tetragonal CaCl2 by GW (G0W0@PBE) -> computed band gap E_g 8.20 eV; vs observed: CaCl2 (Pnnm): band gap = 10.5 eV (single crystal, XPS and quantum yield)
zinc-blende InSb [F-43m], -1% uniaxial strain along [111] by r2SCAN -> volume 35.0 A^3/atom; vs observed: unstrained InSb (F-43m): volume = 33.85 Å³/atom (diffraction)